PBE predicts that WC-type MoP has a volume of 15 Å³/atom. In experiments on it, the volume is 14.35 Å³/atom (diffraction).
PET-OMat-S (machine-learned potential) gives LiSbSeS [Pm] a volume of 23 Å³/atom.
SevenNet-l3i5+D3(BJ) (machine-learned potential) gives Al₂TeSe [R3m] a volume of 29 Å³/atom.
r²SCAN gives Li₄CuAg₃S₄ [I-42m] a volume of 17 Å³/atom.
PBE gives Co2IrAl3 [P-3m1] a volume of 12 Å³/atom.
PBEsol gives D022 VNi3 [I4/mmm] a volume of 11 Å³/atom. When it is measured, the volume is 11.14 Å³/atom (diffraction).
PBEsol gives GdZnSi [P-6m2] a volume of 19 Å³/atom.
PBEsol gives body-centered cubic Li a volume of 20 Å³/atom. Measurements on it find a volume of 21.63 Å³/atom (293 K, diffraction).
rev-vdW-DF2 predicts that InSbSeTe₂ [R3m] has a volume of 30 Å³/atom.
GFN1-xTB (tight binding) gives B₄P₃N [P-43m] a volume of 10 Å³/atom.
PBEsol predicts that Y3InAlN5 [Imm2] has a volume of 13 Å³/atom.
PBE+D3(BJ) predicts that Bi₂SbAsSeTe₅ [Pm] has a volume of 31 Å³/atom.
PBEsol gives B2 CoSi a volume of 10 Å³/atom.
WC predicts that CuPt-ordered In₂AsSb has a volume of 32 Å³/atom.
PBE predicts that Be₄Zn₆Se₃STe₆ [Pm] has a volume of 24 Å³/atom.
PET-MAD-S 1.6 (machine-learned potential) gives Ga5P2N2As [Cm] a volume of 17 Å³/atom.